Computed values

| crystal | symmetry | case | experiment | theory | remark | result |
|---|---|---|---|---|---|---|
| Mo1 S2 Se2 V1 | P3m1, No. 156 | Br(Se) defect (next to 3 Mo), 1 in 8 | - | PBE+D3(BJ) | - | lattice constant a 3.209 Å; lattice constant c 12.07 Å; mean distance from the doped site to its 3 nearest neighbours 2.578 Å; change in volume per atom -0.874 % |
| Al2 As5 In4 P1 | P1, No. 1 | - | - | DFT-PBEsol | doubtful: the gap is so narrow that the bands may be inverted | hole mass (harmonic mean over directions) 0.063 m_e |
| Ge5 Si1 | P63mc, No. 186 | - | - | DFT-PBE | - | calculated gap between filled and empty levels 0.043 eV |
| Mg2Si2AsP3 | C2 | - | - | DFT-PBEsol | - | bulk modulus 72 GPa |
| zinc-blende InP | F-43m | (110) surface, 8.4 Å film | electron affinity = 4.4 eV ((110) face, derived from the photoelectric threshold) | DFT-PBE | - | electron affinity 4.01 eV |
| Te2 W1 | Pmn21, No. 31 | sheet, 1 layer | Te2 W1 (Pmn21): work function = 4.9 eV ((001) face, laser ARPES) | rev-vdW-DF2 | - | work function 4.41 eV |
| cubic perovskite BaSnO3 | - | Cl(O) defect, 1 in 24 | - | DFT-PBE | - | substitution energy 2.28 eV |
| SiGe | P-6m2 | In substituting for Si (next to 4 Ge), 25% In | - | DFT-PBE | doubtful | net spin moment of the cell 0.186 μB; largest spin moment on one atom 0.056 μB |